Calculated properties

Sc2CoAg (P4/mmm) / HSE12s / bulk modulus: 82 GPa
Al4 Mg1 Nb1 (F-43m, cubic) / GGA-PBEsol / Poisson's ratio (Hill average): 0.233 / longitudinal speed of sound in a polycrystal: 7.245 km/s / transverse speed of sound in a polycrystal: 4.277 km/s / elastic Debye temperature: 553.1 K
Ga1 In2 Lu1 O6 (P-6m2, hexagonal) / PET-OMat-S (machine-learned potential) / shear modulus (Hill average): 55.77 GPa / Young's modulus (Hill average): 149.0 GPa / elastic constant C11: 235.2 GPa / elastic constant C12: 151.3 GPa / elastic constant C13: 94.52 GPa / elastic constant C33: 219.4 GPa
Hg7 S2 Se3 Te2 (R3m, rhombohedral) / GGA-PBEsol / shear modulus (Hill average): 13.77 GPa / Young's modulus (Hill average): 37.80 GPa / elastic constant C11: 72.37 GPa / elastic constant C12: 39.15 GPa / elastic constant C13: 35.28 GPa / elastic constant C33: 80.84 GPa
IrCu (R-3m) / DFT-LDA / density of states within about 0.2 eV of the Fermi level: 1.071 states/eV per atom / mean Fermi velocity: 4.037 10⁵ m/s
ordered Na0.5Li0.5SnF3 (R3, rhombohedral) / HISS+SOC (remark: doubtful) / mean electron effective mass: 0.65 electron masses
Au1 Ru1 Sn1 Ti1 (I-4m2, tetragonal) / GGA-PBEsol (remark: without LO-TO splitting) / highest zone-center phonon frequency: 242 cm⁻¹
stannite Cu2ZnGeSe4 (I-42m), +5.4% shear strain between [001] and [100] / GGA-PBEsol / calculated band gap: 0.00 eV [experiment: unstrained Cu2ZnGeSe4 (phase not stated): band gap = 1.63 eV (direct)]
TaVIr2 (I-4m2) / r2SCAN meta-GGA / formation energy: -0.53 eV per atom
Cd5HgSe6 (P31m) / SOGGA11-X / calculated smallest direct gap: 2.933 eV
Ge3Pb3C2 (Pmm2) / GGA-PBEsol (remark: without LO-TO splitting) / highest zone-center phonon frequency: 664 cm⁻¹
Ta1 Ti2 W2 (I4/mmm, tetragonal) / GGA-PBEsol / resistivity at 300 K: 38.1 μΩ cm
clausthalite (lead monoselenide) / HSE12 / volume: 29.3 Å³ per atom [experiment: volume = 28.67 Å³/atom (298 K, diffraction)]
AuInTe2 (P1), -1.6% biaxial strain in the (001) plane / r2SCAN meta-GGA / volume: 32.0 Å³ per atom
CdHg3Te4 (I-42m) / GGA-PBEsol / volume: 34.4 Å³ per atom
Fe7 Ga1 (I4/mmm, tetragonal) / r2SCAN+rVV10 / density of states within about 0.2 eV of the Fermi level: 0.496 states/eV per atom / spin polarisation near the Fermi level: -37.43 % / largest spin moment on one atom: 2.698 μB
Si1 Ta5 (R-3m, rhombohedral) / N12-SX / calculated band gap: 0.00 eV
CsKCl2 (R-3m) / HSE06 hybrid DFT / volume: 55.8 Å³ per atom
C1 K4 N4 Si1 (C2/m, monoclinic) / r2SCAN+D4 (remark: doubtful: it includes the strain energy of another functional's geometry) / energy of mixing from K2CN2 and K2SiN2 in the C2/m structure: 27.27 meV/atom
Co1 W2 (I4/mcm, tetragonal) / HSE06 hybrid DFT / density of states within about 0.2 eV of the Fermi level: 0.600 states/eV per atom
Al5 Pt1 Ru4 (P4/mmm, tetragonal) / optB88-vdW / formation energy: -0.76 eV per atom
Al1 O1 Zr6 (R-3, rhombohedral) / GGA-PBEsol / density of states within about 0.2 eV of the Fermi level: 0.922 states/eV per atom / shear modulus (Hill average): 40.55 GPa / Young's modulus (Hill average): 108.9 GPa / elastic constant C11: 175.7 GPa / elastic constant C12: 81.36 GPa / elastic constant C13: 80.49 GPa
Ra2Mg4Se5S (C2) / GGA-PBEsol / hole mass (harmonic mean over directions): 0.365 m_e / shear modulus (Hill average): 26.58 GPa / Young's modulus (Hill average): 67.55 GPa / highest zone-centre vibration of the computed cell: 292.9 cm⁻¹ / energy of mixing from RaMg2S3 and RaMg2Se3 in the Immm structure: 1.383 meV/atom / Poisson's ratio (Hill average): 0.271
MgZnC2N4 (R-3m), 1 + 1 superlattice / r2SCAN meta-GGA / mean electron effective mass: 0.84 electron masses
Se5 Zr1 (Cmcm, orthorhombic), uniaxial [001] strain of -2.4%, laterally clamped / rVV10 / calculated band gap: 0.00 eV
Hg1 Mg2 Te6 Zn3 (P3m1, trigonal) / r2SCAN meta-GGA (remark: without LO-TO splitting) / highest zone-center phonon frequency: 286 cm⁻¹
Co1 Ge1 Mn2 (F-43m, cubic), (001) plane strained biaxially by -3%, remaining dimensions unchanged / HSE06 hybrid DFT (remark: doubtful: the run may have ended in a false, metastable or unconverged electronic or spin state; without LO-TO splitting) / highest zone-center phonon frequency: 301 cm⁻¹
Ga1 Rh2 Ta1 (P4/mmm, tetragonal) / r2SCAN meta-GGA / resistivity times mean free path, ρλ (in the basal plane): 8.825 10⁻¹⁶ Ω m² / resistivity times mean free path, ρλ (along c): 10.87 10⁻¹⁶ Ω m²
Ag1 Au1 Ca1 Mg1 Zn1 (C2221, orthorhombic) / r2SCAN meta-GGA / volume: 21.1 Å³ per atom
Al1 Ga4 N4 Sb1 (Imm2, orthorhombic) / PET-MAD-S 1.6 (machine-learned potential) / shear modulus (Hill average): 80.46 GPa / Young's modulus (Hill average): 202.9 GPa / highest zone-centre vibration of the computed cell: 667.1 cm⁻¹ / Poisson's ratio (Hill average): 0.261 / longitudinal speed of sound in a polycrystal: 6.450 km/s / transverse speed of sound in a polycrystal: 3.669 km/s
F1 Mg1 O4 Ru1 (C2/m, monoclinic) / SevenNet-l3i5 (machine-learned potential) / volume: 16.5 Å³ per atom
NaAgF2 (P21/m), -1% uniaxial strain along [100] / GGA-PBEsol (remark: doubtful) / static dielectric constant: 11.0